First-principles data

DFT (LDA) predicts that cubic Cd2Ge (space group Fm-3m, no. 225) (remark: without LO-TO splitting) has a highest zone-center phonon of 135 cm-1.

WC gives tetragonal BaTiO3 (biaxially strained by -1% in the (100) plane) an energy relative to the unstrained cell of 2.247 meV/atom and a mean in-plane stress, positive in tension of -2.827 GPa.

As measured, unstrained GeO2 (P42/mnm) has a volume of 9.26 Å³/atom (diffraction). rigid-ion Morse (force field) gives rutile GeO2 (space group P42/mnm, no. 136) (biaxially strained by +2.4% in the (001) plane) a volume of 9.7 Å³/atom.

Experiment gives CsF (Fm-3m) a highest zone-centre phonon of 127 cm⁻¹ (film, far-infrared transmission). DFT-PBEsol gives rock salt CsF (remark: without LO-TO splitting) a highest zone-center phonon of 115 cm-1.

DFT-PBE gives tetragonal LuCoGa5 (space group P4/mmm, no. 123) (uniaxial strain ε = -1% along [001]) a mean transverse strain of 0.277 %.

PET-MAD-S 1.6 (machine-learned potential) predicts that trigonal ordered Cd0.5Zn0.5Te (space group P3m1, no. 156) (remark: without LO-TO splitting) has a highest zone-center phonon of 175 cm-1.

DFT-PBE predicts that ScIn4AlN6 (space group Cm) (+2% uniaxial strain along [100]) has a longest distance from Al to its first shell of neighbours of 2.000 Å and a mean transverse strain of -0.618 %.

r²SCAN+D3(BJ) gives hcp Ag (space group P63/mmc, no. 194) (biaxially strained by -0.75% in the (11-20) plane) a density of states within about 0.2 eV of the Fermi level of 0.275 states/eV per atom and a mean Fermi velocity of 13.74 10⁵ m/s.

WC predicts that cubic TiCo (space group Pm-3m, no. 221) has a volume of 12.7 Å³/atom.

PET-MAD-S 1.6 (machine-learned potential) predicts that tetragonal Sr2NbTiO6 (space group P4/mmm, no. 123) (uniaxial strain ε = -0.8% along [001]) has an energy relative to the unstrained cell of 0.782 meV/atom and a uniaxial stress, positive in tension of -2.485 GPa.

PBE+U gives cubic Ni2Mn2O7 (space group Fd-3m, no. 227) a formation energy of -1.24 eV/atom.

DFT-PBE predicts that orthorhombic Tm3Co4Ga4 (space group Immm, no. 71) has a formation energy of -0.41 eV/atom.